Computed values

1. Ta-Fe-Ir compound Ta₂FeIr₃ in Cmmm: PET-OMat-S (machine-learned potential) mean atomic volume 15 Å³ per atom
2. NiPtBi3 in P21/m, +1.5% uniaxial strain along [001]: HSE mean atomic volume 23 Å³ per atom
3. Hf-Pt-Fe-Al compound Hf₃Pt₂FeAl₃ in P6̄2m: HSE mean atomic volume 17 Å³ per atom
4. gold vanadium telluride (Au₃VTe₄) in P4̄2m: GGA-PBEsol mean atomic volume 26 Å³ per atom
5. Al-Ta-Nb-W compound AlTaNb₂W₄ in C2/m: PET-OMat-S (machine-learned potential) mean atomic volume 17 Å³ per atom
6. MgCo2B2 in I4/mmm: MACE-MPA-0 (machine-learned potential) mean atomic volume 10 Å³ per atom
7. LiCdInSe3 in Cm: GGA-PBEsol mean atomic volume 26 Å³ per atom
8. hafnium platinum germanide (HfPtGe) in P6₃mc: r²SCAN mean atomic volume 18 Å³ per atom
9. U2NiAgSn2 in P-6m2: PET-OMat-S (machine-learned potential) mean atomic volume 21 Å³ per atom
10. TeBi₂ in P3̄m1, 1 GPa: r2SCAN+D3(BJ) mean atomic volume 34 Å³ per atom
11. Nb2AlC MAX phase in P63/mmc, +2.4% uniaxial strain along [11-20]: r²SCAN mean atomic volume 15 Å³ per atom
12. Sc-Hg-In compound ScHgIn₂ in P4/mmm: optPBE-vdW mean atomic volume 23 Å³ per atom
13. lead cadmium sulfide (PbCd₃S₄) in Pm, ε_biax = +1.5% in the (001) plane: LAK mean atomic volume 29 Å³ per atom
14. Ni2CuAl4 in R-3m: MACE-MPA-0 (machine-learned potential) mean atomic volume 15 Å³ per atom
15. nickel gallium phosphide (Ni₅GaP) in P4/mmm, ε_biax = -2% in the (100) plane: HSE mean atomic volume 11 Å³ per atom
16. hafnium rhodium boride (HfRh₃B) in Pm3̄m: GGA-PBEsol mean atomic volume 14 Å³ per atom
17. CF₂OS in P2₁/c: HSE06+D3(BJ) mean atomic volume 17 Å³ per atom
18. Ga₂In₄Se₅S in P3m1, 2 GPa: PET-OMat-S+D3(BJ) (machine-learned potential) mean atomic volume 26 Å³ per atom
19. Zr₂GeC MAX phase in P6₃/mmc: r²SCAN mean atomic volume 17 Å³ per atom
20. magnesium cadmium telluride (Mg₂Cd₅Te₇) in R3m: PET-OMat-S+D3(BJ) (machine-learned potential) mean atomic volume 34 Å³ per atom
21. AuKH₂S₂ in Pm: GGA-PBEsol mean atomic volume 19 Å³ per atom
22. ilmenite cadmium metatitanate in R3̄, 8 GPa: r²SCAN mean atomic volume 11 Å³ per atom; vs lab value: CdTiO3 (R-3) at ambient pressure: volume = 11.85 Å³/atom (diffraction)
23. barium niobium sulfide (BaNbS₃) in Pm3̄m, ε_biax = +0.5% in the (001) plane: GGA-PBEsol mean atomic volume 23 Å³ per atom
24. HfPtS2Se2 in Cm: rVV10 mean atomic volume 23 Å³ per atom
25. Sc₄BSb₂ in I4/mmm, ε_biax = -1% in the (100) plane: N12 mean atomic volume 20 Å³ per atom
26. SiO2 in P21/c, -2% biaxial strain in the (001) plane: GGA-PBEsol mean atomic volume 16 Å³ per atom; vs lab value: unstrained SiO2 (P3221): volume = 12.57 Å³/atom (diffraction)
27. V-Mo compound V₃Mo₄ in I4/mmm, ε_biax = -0.75% in the (110) plane: PET-OMAD-S (machine-learned potential) mean atomic volume 14 Å³ per atom
28. ScAgZrSe4 in Imma: r²SCAN mean atomic volume 25 Å³ per atom
29. Ca-Cu-Mg-Zn compound Ca₃Cu₇MgZn in R3̄m, R3̄m ordered phase, 0% dissimilar pairs: r²SCAN mean atomic volume 17 Å³ per atom
30. In₂Ge₂S₇ in Fd3̄m: SevenNet-0 (machine-learned potential) mean atomic volume 21 Å³ per atom
31. Y-Ir-Co compound Y₂Ir₂Co in Immm, 15 GPa: GGA-PBEsol mean atomic volume 17 Å³ per atom
32. strontium tantalum platinum silicide (Sr₂TaPt₄Si₃) in P4̄m2: PET-OMat-S (machine-learned potential) mean atomic volume 19 Å³ per atom